DFT results

compound; space group; system; functional; remark; E_vac − EF [eV]; experimental value
MoCrAl(110) slab; No. 107; slab thickness = 6.5 Å; PBEsol; doubtful; 4.89; -
TiVCo2Si2(100) slab; No. 31; slab thickness = 7.2 Å; LDA; -; 4.74; -
CaCu2ZrSn2; R3m; (11-20) surface, 6.7 Å film; PBE; -; 3.88; -
TiMoN2(11-20) slab; No. 187; slab thickness = 7.2 Å; LDA; -; 3.99; -
ZnSiAsSb(11-20) slab; No. 160; slab thickness = 6.1 Å; PBEsol; -; 5.00; -
Li; -; (110) film, thickness ≈ 10 Å, Pb substituted for the outermost Li; RPBE; -; 4.21; -
Bi2Se(10-10) slab; No. 164; slab thickness = 7.2 Å; r2SCAN+D3(BJ)-ATM; -; 3.89; -
SrSi2; P4332; (001) surface, 8.1 Å film; revPBE; -; 3.11; -
SnHgS2; No. 160; sheet, 1-layer slab; rev-vdW-DF2; doubtful; 5.89; -
gamma''-FeN(110) slab; -; slab thickness = 10.5 Å; PBE; doubtful; 5.08; -
MgAg3; -; (111) film, film thickness ~7 Å; PBEsol; -; 4.32; -
AuCuSn2; -; (010) film, about 11 Å thick ({0001} on the underlying hexagonal axes), with Pb for the outermost Sn; PBEsol; -; 4.20; -
AuAg; -; (11-20) film, around 9 Å thick, {110} surface in the parent cubic setting; PBEsol; -; 4.69; -
CoNiSi4(100) slab; No. 12; slab thickness = 18.5 Å; PBEsol; -; 4.96; -
Cu2PdSn(010) slab; No. 11; slab thickness = 6.6 Å; r2SCAN; -; 4.67; -
In(001) slab; No. 220; slab thickness = 7.3 Å; r2SCAN; doubtful; 4.09; In (tetragonal, I4/mmm): work function 4.12 eV
CrPtTe2; P-3m1; (11-20) surface, 8.3 Å film; LDA; -; 4.83; -
WMoC(11-20) slab; No. 156; slab thickness = 7.6 Å; PBEsol; -; 4.21; -
Nb; Im-3m; (111) surface, 4.7 Å film; r2SCAN; -; 3.62; work function 4.36 eV (bcc, single crystal, (111) face)
ScVC2(11-20) slab; No. 166; slab thickness = 7.7 Å; PBE; -; 3.83; -
hexagonal NbSi2(0001) slab; -; slab thickness = 6.6 Å; r2SCAN; -; 4.06; NbSi2 (P6222): work function 4.2 eV
LaAu2; -; (110) film, thickness ≈ 8 Å, Zn substituted for the outermost Au; r2SCAN; -; 3.22; -
WPI; No. 186; sheet, 3L; r2SCAN+rVV10; doubtful; 3.11; -
HfTe2; No. 164; sheet, 3L; PBEsol; -; 4.79; -
L12 Ag3In(111) slab; -; slab thickness = 4.9 Å; PBE; -; 4.19; -
MgMnGe; P4/nmm; (100) surface, 9.7 Å film; RPBE; -; 4.10; -
Nb2Cr2CN(010) slab; No. 11; slab thickness = 7.6 Å; PBEsol; doubtful; 4.03; -
PdSbTe; P213; (001) surface, 13.3 Å film; PBE; -; 4.58; -
η-AuSn4(110) slab; No. 68; slab thickness = 5.7 Å; PBEsol; -; 4.31; -
TaWMoP3; Amm2; (010) surface, 9.7 Å film; r2SCAN; -; 4.46; -
Pb2SSe; R-3m; (11-20) surface, 6.5 Å film; PBE; -; 4.35; -
rocksalt NbC(001) slab; No. 225; slab thickness = 4.5 Å; PBE; -; 3.32; NbC (Fm-3m): work function 4.1 eV